DFT results

[GFN1-xTB (tight binding)] Si2GeSn in R3m, -3.6% biaxial strain in the (0001) plane: atomic volume = 23.5 Å³ per atom
[PBE] B1 LaS: atomic volume = 25.4 Å³ per atom; vs experimental value: volume 25.08 Å³/atom (diffraction)
[LDA] trigonal HfTiTaN3 in P-3m1, No. 164, P-3m1-type order, 0% pairs of dissimilar atoms: atomic volume = 10.2 Å³ per atom
[LDA] monoclinic Ge5Si6C5 in Cm, No. 8: atomic volume = 14.1 Å³ per atom
[PBE+U] hexagonal Gd2Zn6Ge3 in P-62m, No. 189: atomic volume = 18.6 Å³ per atom; vs experimental value: volume 18.29 Å³/atom (diffraction)
[PBEsol] Mg6S4TeSe in P3, -2.4% biaxial strain in the (0001) plane: atomic volume = 24.0 Å³ per atom
[PET-MAD-S 1.6 (machine-learned potential)] orthorhombic Na2Au4CdS4 in Ibam, No. 72: atomic volume = 22.6 Å³ per atom
[LDA] trigonal ordered Mg0.75Zn0.25O in P3m1, No. 156: atomic volume = 11.7 Å³ per atom